We ran HSE06 hybrid DFT on cubic K₆SrBr₈ [Fm3̄m, cubic] and found that its calculated least direct gap is 5.79 eV, its calculated band gap with spin-orbit coupling is 5.61 eV and its calculated least direct gap with spin-orbit coupling is 5.61 eV. We ran HSE06 hybrid DFT on orthorhombic OsOF₃ [Cmcm, orthorhombic] and found that its calculated least direct gap is 2.54 eV. We ran r2SCAN meta-GGA on rhombohedral NaBa₃PaO₆ [R3̄c, rhombohedral] and found that its calculated least direct gap is 3.97 eV and its calculated band gap with spin-orbit coupling is 3.71 eV. When monoclinic K₂LiTl₃Cl₆ [C2/m, monoclinic] is calculated with HSE06 hybrid DFT, the calculated least direct gap is 4.45 eV, the calculated band gap with spin-orbit coupling is 4.04 eV and the calculated least direct gap with spin-orbit coupling is 4.26 eV. When monoclinic Rb₃SrPu₂O₉ [Cm, monoclinic] is calculated with HSE06 hybrid DFT, the calculated least direct gap is 2.45 eV. When Ce2PoO6 [P-3m1] is calculated with HSE06 hybrid DFT, the calculated least direct gap is 2.93 eV, the calculated band gap with spin-orbit coupling is 2.81 eV and the calculated least direct gap with spin-orbit coupling is 2.81 eV. In experiments on TmVO4 (I41/amd), the band gap is 3.7 eV (optical measurement). We ran HSE06 hybrid DFT on scheelite thulium vanadate (remark: 4f levels left out) and found that its calculated least direct gap is 4.23 eV. We ran HSE06 hybrid DFT on rhombohedral TlCe(SO₄)₂ [R3̄m, rhombohedral] and found that its calculated least direct gap is 4.85 eV. We ran HSE06 hybrid DFT on rhombohedral RbGdTe₂ [R3̄m, rhombohedral] and found that its calculated least direct gap is 2.10 eV and its calculated band gap with spin-orbit coupling is 1.71 eV. We ran HSE06 hybrid DFT on monoclinic EuCl₂F [C2/c, monoclinic] and found that its calculated least direct gap is 1.96 eV. When Na3Cr3SnSe8 [R-3m] is calculated with HSE06 hybrid DFT, the calculated least direct gap is 0.80 eV. We ran HSE06 hybrid DFT on trigonal thallium pyrovanadate (Tl₄V₂O₇) [P3̄m1, trigonal] and found that its calculated least direct gap is 3.29 eV, its calculated band gap with spin-orbit coupling is 3.02 eV and its calculated least direct gap with spin-orbit coupling is 3.04 eV. When monoclinic lanthanum scandium borate (LaSc₃(BO₃)₄) [C2/c, monoclinic] is calculated with HSE06 hybrid DFT, the calculated least direct gap is 6.52 eV and the calculated band gap with spin-orbit coupling is 6.42 eV. We ran HSE06 hybrid DFT on triclinic Na₂Sb₅O₃(SCN)₂F₉ [P1̄, triclinic] and found that its calculated least direct gap is 4.13 eV, its calculated band gap with spin-orbit coupling is 4.01 eV and its calculated least direct gap with spin-orbit coupling is 4.08 eV. We ran r2SCAN+U on orthorhombic Ba₄Fe₃O₁₀ [Cmce, orthorhombic] and found that its calculated least direct gap is 0.69 eV. We ran HSE06 hybrid DFT on orthorhombic CrBr₂F₂ [Cmmm, orthorhombic] and found that its calculated least direct gap is 1.07 eV.